DFT results

formula; space group; system; method; result; experiment
Li2O; Fm-3m; -; r2SCAN+rVV10; energy of formation -2.01 eV per atom; formation enthalpy = -143.1 kcal/mol (298.15 K)
ZrCuGa; P6_3/mmc; -; DFT (r2SCAN); energy of formation -0.49 eV per atom; -
Li3YBi2 (0001) surface; P-3m1; -; r2SCAN+rVV10; surface energy 0.57 J/m²; -
Ba3NiO4; R-3; -; r2SCAN+U; "shear modulus 34 GPa; Young's modulus 90 GPa"; -
Cu2CoSiO5; C2/m; -; r2SCAN+U; volume 11.4 Å³ per atom; -
Y4NiMn3O12; P-1; -; r2SCANh; "largest atomic moment 3.30 μB; magnetisation 0.691 T; lead of parallel spins over the best other order 4 meV per magnetic atom"; -
Mn3GaC; Pm-3m; -; PBEsol+DMFT at 600 K with a fixed double counting; "magnetic ions' share of the states at the poorer edge of the gap by DMFT, taken as 0 if there is no gap or a wide band sets it 0.00 %; mean lasting moment of the Mn atoms by DMFT 2.51 μB"; -
SrIr2Si2; I4/mmm; spin-restricted; DFT (r2SCAN); "density 9.83 g/cm³; cohesive energy 6.03 eV/atom; states at Fermi level 0.24 per eV per atom"; -
dolomite-type SrSn(BO3)2; R-3; -; hybrid DFT (HSE06); calculated band gap 5.76 eV; -
half-Heusler lithium zinc nitride; -; -; hybrid DFT (HSE06); calculated least direct gap 1.90 eV; band gap = 1.98 eV (photoacoustic spectroscopy)
Sr2Pt2Ge; C2/c; -; DFT (r2SCAN); volume 23.4 Å³ per atom; -
BiScO4; Cmmm; -; the RPA on the bulk modulus (on r2SCAN's orbitals); bulk modulus by the RPA 162.4 GPa; -
ScPd6Bi; P4/mmm; -; DFT (r2SCAN); "density 11.28 g/cm³; energy above competing phases -3 meV/atom; cohesive energy 4.43 eV/atom; states at Fermi level 0.23 per eV per atom"; -
BaAl4Se7; Pc; -; DFT (r2SCAN); "density 4.12 g/cm³; energy above competing phases 16 meV/atom; cohesive energy 4.14 eV/atom"; -
Cs2Pt3Se4; Fmmm; -; AMSET (on r2SCAN's bands); "mobility of electrons in the cell 7.7 cm²/(V s); mobility of holes in the cell 5.4 cm²/(V s)"; -
Cu2InSe2S (3 1 0) surface; Cmc2_1; -; DFT (r2SCAN); surface energy 0.46 J/m²; -